With PBEsol+D3, we obtain for In2AlN3 (P-3m1) a cell volume per atom of 11.2 Å3/atom.
With EAM (force field), we obtain for CoTi3 (P4/mmm) a polycrystalline shear modulus in the Voigt-Reuss-Hill approximation of 31.74 GPa, a Young's modulus E in the Hill approximation of 87.31 GPa, a second-order elastic constant C11 of 137.5 GPa, a second-order elastic constant C12 of 94.33 GPa, a second-order elastic constant C13 of 117.0 GPa and a second-order elastic constant C33 of 128.9 GPa.
With r2SCAN, we obtain for MgCu2-type ZrW2 an electronic DOS in a window of about ±0.2 eV centered on the Fermi energy of 0.421 states/eV per atom, an unscreened plasma energy averaged over polarisation directions of 4.567 eV and an orientation-averaged ρλ product of 15.80 10⁻¹⁶ Ω m².
With PBEsol, we obtain for hcp Re (P63/mmc) (at 7.5 GPa) an electronic DOS in a window of about ±0.2 eV centered on the Fermi energy of 0.772 states/eV per atom, an unscreened plasma energy averaged over polarisation directions of 7.897 eV, a basal-plane Drude plasma energy ħω_p of 7.281 eV, a Drude ħω_p (c-axis component) of 9.003 eV, an orientation-averaged ρλ product of 5.716 10⁻¹⁶ Ω m² and a resistivity–mean free path product in the basal plane of 6.682 10⁻¹⁶ Ω m².
Calculations on MgHgZnTe3 (P3m1) with HSE06@PBE yield a calculated Eg^dir of 1.250 eV.
Calculations on quartz (silica) (P3121) (-0.5% (0001) biaxial strain) with PBEsol yield an E_strained − E_unstrained of 0.322 meV per atom and an average in-plane stress (σxx + σyy)/2 (tensile > 0) of -0.421 GPa.
Calculations on spinel zinc indium sulfide with PBEsol yield a wavenumber of the lowest-lying optical phonon at the Brillouin zone centre (negative if imaginary) of 47.95 cm^-1, a mean phonon thermal conductivity κph at a temperature of 300 K of 6.277 W/m·K and an average lattice thermal conductivity of the isotopically pure crystal at room temperature of 6.304 W/m·K.
With LDA, we obtain for epsilon-titanium hydride an electronic DOS in a window of about ±0.2 eV centered on the Fermi energy of 0.442 states/eV per atom, a polycrystalline shear modulus in the Voigt-Reuss-Hill approximation of 18.24 GPa, a Young's modulus E in the Hill approximation of 52.69 GPa, a second-order elastic constant C11 of 222.1 GPa, a second-order elastic constant C12 of 128.6 GPa and a second-order elastic constant C13 of 147.9 GPa.
Calculations on InGaAl2P4 (P-42m) with LDA yield a direction-averaged hole mass mh (harmonic mean) of 0.275 m_0.
Calculations on TaIrRh2 (P4/mmm) (lattice fixed to that of TaIrCo2) with PBEsol yield an electronic DOS in a window of about ±0.2 eV centered on the Fermi energy of 0.392 states/eV per atom and a mean Fermi velocity ⟨vF⟩ of 6.471 10⁵ m/s.
Calculations on YGa6 (Pm-3m) with r2SCAN yield an E_form of 0.43 eV atom⁻¹.
When unstrained Cu2O (Pn-3m) is measured, the volume is 12.97 Å³/atom (diffraction). With rev-vdW-DF2, we obtain for cuprite cuprous oxide (-0.5% (001) biaxial strain) a cell volume per atom of 13.2 Å3/atom.